Calculated properties

When monoclinic Li2MgSSe3Zr in Pm is calculated with PET-MAD-S 1.6 (machine-learned potential), the bulk modulus B0 is 48 GPa.
When the Va_V (q = 0) defect in tetragonal CN2Ti2V in I4mm (30-atom cell, chemical potentials of the pure elements) is calculated with r2SCAN, the formation energy E_f is 2.2 eV.
When the (010) facet of orthorhombic TiV3 in Cmcm (slab thickness = 8.6 Å) is calculated with HSE06 (remark: doubtful: it includes the strain energy of another functional's geometry), the surface formation energy is 2.2 J/m2.
Measurements on bulk IO2PbSb (alloy, I4/mmm) find a band gap of 2.48 eV (UV/Vis diffuse reflectance). When the (100) facet of orthorhombic IO2PbSb in Cmcm (slab thickness = 8.6 Å) is calculated with HISS, the calculated energy band gap is 2.6 eV.